Simulation summary

Experimentally, unstrained RbH (Fm-3m) has a volume of 27.50 Å³/atom (diffraction). According to DFT (LDA), rock-salt RbH [Fm-3m] (-3% biaxial strain in the (001) plane) has an atomic volume of 23.2 Å^3/atom.

According to DFT-PBE, CuBa [Pm-3m, #221] has a DOS within ~0.2 eV of EF of 0.966 states/eV per atom, a mean Fermi velocity ⟨vF⟩ of 5.103 10⁵ m/s and a ΔE relative to P63/mmc of 141.2 meV atom⁻¹.

According to DFT-PBEsol, V2CO [R-3m, #166] (-4.5% biaxial strain in the (0001) plane) has an atomic volume of 8.5 Å^3/atom.

According to DFT-PBE, AlPd2Ir2As [P4mm, #99] has an atomic volume of 16.0 Å^3/atom.

In experiments on Ti2MgO5 (Cmcm), the volume is 11.37 Å³/atom (diffraction). According to GFN1-xTB (tight binding), karrooite (Ti2MgO5) has an atomic volume of 9.9 Å^3/atom.

According to DFT-PBEsol, Cu2CdGeO4 [P-3m1] has a DOS within ~0.2 eV of EF of 0.514 states/eV per atom, a spin polarization ratio near the Fermi energy of -32.60 % and a maximum site-projected spin moment of 0.188 Bohr magnetons.

According to DFT-PBE, TiVSi2 [Cmmm, #65] has a density ρ of 4.661 g/cm³, a mean nearest-neighbour (NN) spacing of 2.522 Å, an a-axis length of 3.473 Å, a cell length b of 4.263 Å, a c-axis lattice parameter of 7.459 Å and a mean bond length between the V site and its 12 nearest neighbours of 2.677 Å.

At the DFT-PBE level, a sheet of InCr3O4Cl4 (+0.75% biaxial strain in its plane) (remark: doubtful) shows an IP of 5.83 eV.

At the vdW-DF level, BaTeSe [Fmmm, #69] (+0.5% biaxial strain in the (010) plane) shows an atomic volume of 39.0 Å^3/atom.

Experimentally, Cd2CaP2 (P-3m1) has a band gap of 1.58 eV (powder, photoluminescence). According to PBE+D3, Cd2CaP2 [P-3m1, #164] has a computed electronic band gap of 1.00 eV.

At the MACE-MPA-0 (machine-learned potential) level, thortveitite-type Sc2Si2O7 shows a formation energy from the elements of -3.34 eV per atom.

According to PET-OMat-S (machine-learned potential), Ba3NBi [P63/mmc] has an atomic volume of 35.8 Å^3/atom.

According to HSEsol, a 2D sheet of GeSe (+4.8% uniaxial strain along a shortest lattice vector, other dimensions held) has an EA of 3.67 eV.

At the DFT-PBE level, Mn16Hf6Si7 [Fm-3m, #225] shows a maximum site-projected spin moment of 1.790 Bohr magnetons.

According to DFT-PBEsol, K2OsBr6 [Fm-3m] (+1% uniaxial strain along [001]) has a density ρ of 4.658 g/cm³, a mean nearest-neighbour (NN) spacing of 2.725 Å, a shortest Br nearest-neighbour distance of 2.474 Å, a longest Br–neighbour distance in the first coordination sphere of 2.478 Å and a mean transverse normal strain of -0.354 %.

Experiment gives unstrained K2PdC2 (P-3m1) a highest zone-centre phonon of 1850 cm⁻¹ (powder, Raman). According to DFT-PBEsol, K2PdC2 [P-3m1] (-0.75% biaxial strain in the (10-10) plane) (remark: without LO-TO splitting) has a highest Γ-point phonon frequency of 1850 cm⁻¹.